{"compound": "Bi2PdPtLa2", "space_group": "R3m", "method": "WC", "calculated band gap [eV]": 0.0}
{"compound": "Hf2NP", "space_group": "R-3m", "method": "PBE", "formation energy [eV/atom]": -1.3}
{"compound": "cubic perovskite potassium niobium oxide", "system": "(001)-plane biaxial strain: -1%", "method": "GW (G0W0 from LDA)", "calculated smallest direct gap [eV]": 3.359}
{"compound": "rutile nickel difluoride", "system": "(001)-plane biaxial strain: +0.8%", "method": "PBEsol", "largest spin moment on one atom [μB]": 1.615, "energy relative to the unstrained cell [meV/atom]": 0.543, "mean in-plane stress, positive in tension [GPa]": 1.339, "observed": "unstrained NiF2 (rutile, P42/mnm): ordered moment 2 μB (for Ni)"}
{"compound": "nevskite (bismuth monoselenide)", "system": "(0001)-plane biaxial strain: -1.6%", "method": "PBE+D3(BJ)", "energy relative to the unstrained cell [meV/atom]": 3.817, "mean in-plane stress, positive in tension [GPa]": -1.223}
{"compound": "Na2GeO3 (sodium germanate)", "space_group": "Cmc21", "system": "10 GPa", "method": "r²SCAN", "lattice constant a [Å]": 10.64, "lattice constant b [Å]": 5.946, "lattice constant c [Å]": 4.586, "density [g/cm³]": 3.814, "mean distance to the nearest neighbour [Å]": 1.875, "shortest distance from Ge to its first shell of neighbours [Å]": 1.706, "observed": "Na2GeO3 (Cmc21): a = 10.85, b = 6.21, c = 4.91 Å (diffraction, on the paper's own axes); Na2GeO3 (Cmc21) at ambient pressure: density 3.31 g/cm³ (295 K)"}
{"compound": "Hg6SSe5", "space_group": "R3", "method": "PBE0", "calculated band gap [eV]": 0.7}
{"compound": "K2Mn3ZrF12", "space_group": "R-3m", "method": "PBE+U", "formation energy [eV/atom]": -3.3}
{"compound": "SnCdO2", "space_group": "I4mm", "method": "PBE+D3(BJ)", "shear modulus (Hill average) [GPa]": 17.79, "Young's modulus (Hill average) [GPa]": 49.72, "elastic constant C11 [GPa]": 91.62, "elastic constant C12 [GPa]": 89.68, "elastic constant C13 [GPa]": 51.32}
{"compound": "Zr2BiNaO6", "space_group": "R3", "system": "biaxially strained by +2% in the (10-10) plane, cell otherwise fixed", "method": "LDA", "calculated band gap [eV]": 3.4}
{"compound": "TaZnNdPbO6", "space_group": "F-43m", "method": "PBE", "lattice constant a [Å]": 8.066, "density [g/cm³]": 8.780, "mean distance to the nearest neighbour [Å]": 2.162, "shortest distance from O to its first shell of neighbours [Å]": 1.980, "longest distance from O to its first shell of neighbours [Å]": 2.053}
{"compound": "Ni4Pt2FeMn", "space_group": "C2/m", "method": "RPBE", "remark": "doubtful: it includes the strain energy of another functional's geometry", "formation energy [eV/atom]": -0.2}
{"compound": "SiO2", "space_group": "P6322", "system": "-0.75% biaxial strain in the (11-20) plane", "method": "r²SCAN", "volume [Å³/atom]": 15, "observed": "unstrained SiO2 (P3221): volume 12.56 Å³/atom (diffraction)"}
{"compound": "SnCoMn", "space_group": "P63/mmc", "method": "PBEsol", "density [g/cm³]": 9.192, "mean distance to the nearest neighbour [Å]": 2.530, "lattice constant a [Å]": 4.299, "lattice constant c [Å]": 5.251, "mean distance from the Sn site to its 11 nearest neighbours [Å]": 2.686, "observed": "density 9.17 g/cm³ (Ni2In type, 295 K, X-ray density, X-ray powder diffraction), a = 4.248, c = 5.344 Å (Ni2In type, 80 K, X-ray powder diffraction)"}
{"compound": "PbZrBa2O6", "space_group": "P4/mmm", "system": "(110)-plane biaxial strain: +1%", "method": "PBEsol", "calculated band gap [eV]": 1.1}
{"compound": "SnGe3HfSiN8", "space_group": "Pm", "system": "+1.5% uniaxial deformation along [100]", "method": "MACE-MPA-0 (machine-learned potential)", "volume [Å³/atom]": 14}
{"compound": "Be2KBO3F2", "space_group": "R-3c", "system": "+1.2% uniaxial deformation along [0001]", "method": "PET-OMat-S (machine-learned potential)", "volume [Å³/atom]": 13, "observed": "unstrained Be2KBO3F2 (R-3c): volume 11.75 Å³/atom (291 K, diffraction)"}
{"compound": "CuCaO2", "space_group": "P4/mmm", "method": "LDA", "density of states within about 0.2 eV of the Fermi level [states/eV per atom]": 0.172, "mean Fermi velocity [10⁵ m/s]": 6.750}
{"compound": "NiCoPI", "space_group": "P3m1", "method": "revPBE", "remark": "doubtful: it relaxed to a cell whose proportions differ from the given one's by over 8%", "volume [Å³/atom]": 24}
{"compound": "2H-indium(III) arsenide", "method": "PBE", "lattice constant a [Å]": 4.368, "lattice constant c [Å]": 7.176, "density [g/cm³]": 5.314, "mean distance to the nearest neighbour [Å]": 2.678, "observed": "a = 4.274 Å (wurtzite); InAs (cubic, F-43m): density 5.667 g/cm³ (300 K)"}
{"compound": "Ti2HfPb3O9", "space_group": "P4/mmm", "method": "PBEsol", "formation energy [eV/atom]": -2.5}
{"compound": "β-FeB", "space_group": "Pnma", "system": "-1.2% biaxial strain in the (100) plane", "method": "PBE", "density of states within about 0.2 eV of the Fermi level [states/eV per atom]": 0.760, "spin polarisation near the Fermi level [%]": -72.74, "largest spin moment on one atom [μB]": 1.233, "energy relative to the unstrained cell [meV/atom]": 3.142, "mean in-plane stress, positive in tension [GPa]": -5.397, "observed": "unstrained FeB (Pnma): ordered moment 1.1 μB (for Fe, 4 K, magnetisation)"}
{"compound": "RhCoAu2", "space_group": "C2/m", "method": "SevenNet-l3i5 (machine-learned potential)", "remark": "without LO-TO splitting", "highest zone-center phonon [cm-1]": 213}
{"compound": "Ni3Ta", "space_group": "I4/mmm", "system": "cell parameters taken from TaPd3", "method": "PBEsol", "resistivity times mean free path, ρλ (mean over directions) [10⁻¹⁶ Ω m²]": 15.32, "resistivity times mean free path, ρλ (in the basal plane) [10⁻¹⁶ Ω m²]": 14.00, "resistivity times mean free path, ρλ (along c) [10⁻¹⁶ Ω m²]": 18.85}